DFT results

According to LC-ωPBE, cubic CdIn2S4 (r2SCAN-optimized structure) has a calculated bandgap energy of 7.10 eV. Experimentally, it has a band gap of 2.35 eV (single crystal, room-temperature optical absorption).
At the PBEsol level, SbSeI [No. 62] shows a calculated bandgap energy of 1.27 eV. In the lab, SbSeI (Pnma) shows a band gap of 1.7 eV (powder, diffuse reflectance).